Calculated properties

According to DFT-PBEsol, LiBO2 in #14 has a calculated band gap of 5.40 eV. As measured, it has an optical gap of 7.56 eV (vacuum-UV transmission cutoff).
At the B3LYP level, monoclinic WO2 shows a calculated band gap of 0.24 eV.
At the revPBE+D3 level, KCu4AsS4 in P21 shows a calculated band gap of 1.03 eV.
According to CAM-B3LYP, VCsO3 in #57 (on the r2SCAN structure) has a calculated band gap of 7.92 eV. In experiments on it, the band gap is 3.1 eV (powder, 295 K, diffuse reflectance).
According to DFT-PBEsol, α-Li2O has a calculated band gap of 4.88 eV. As measured, it has an optical gap of 6.6 eV (optical absorption).
At the DFT-PBE level, Cu3PS4 in #31 shows a calculated band gap of 0.93 eV.
According to r2SCANh, ZrSe3 in #11 has a calculated band gap of 1.38 eV. Experimentally, it has an optical gap of 1.1 eV (for indirect transitions, at room temperature, from a Tauc plot of absorption, on a single crystal).
According to PBE0, CoSb3 skutterudite (on the r2SCAN structure) has a calculated band gap of 1.30 eV. Measurements on it find a band gap of 0.04 eV (from Shubnikov-de Haas data, p-type).
According to HSE06, corrected for spin-orbit coupling, pyrite-type PtSb2 has a calculated band gap of 0.14 eV. As measured, it has a band gap of 0.11 eV (pyrite).
At the LC-ωPBE level, Li2In2SiS6 in Cc (on the r2SCAN structure) shows a calculated band gap of 8.31 eV. Experiment gives Li2In2SiS6 (Cc) a band gap of 3.61 eV (powder).
At the PBEsol with ACBN0's U's level, rock-salt SnTe in #225 (on the r2SCAN structure) shows a calculated band gap of 0.40 eV. In experiments on it, the band gap is 0.18 eV.
At the r2SCAN's gap plus its shift to 300 K, by r2SCAN's harmonic phonons, and in part a learned potential's expansion of a structure that it relaxed and DFT didn't level, defect chalcopyrite Ga2HgS4 (on the r2SCAN structure) shows a calculated band gap of 1.79 eV. Experimentally, Ga2HgS4 (I-4) has a band gap of 2.79 eV (thiogallate, 300 K, indirect, optical).
At the PBE0 level, MoAg2I4O14 in #15 (on the r2SCAN structure) shows a calculated band gap of 3.94 eV.
At the PBE0 level, FeGa3 in P42/mnm shows a calculated band gap of 1.57 eV.
According to QSGW, bismoclite (BiOCl) (on the r2SCAN+rVV10 structure) has a calculated band gap of 4.66 eV. In experiments on BiOCl (P4/nmm), the band gap is 3.22 eV.
According to r2SCAN+rVV10, corrected for spin-orbit coupling, CsTmCdTe3 in Cmcm (remark: 4f levels left out) has a calculated band gap of 1.59 eV. In experiments on it, the band gap is 2.01 eV (orthorhombic).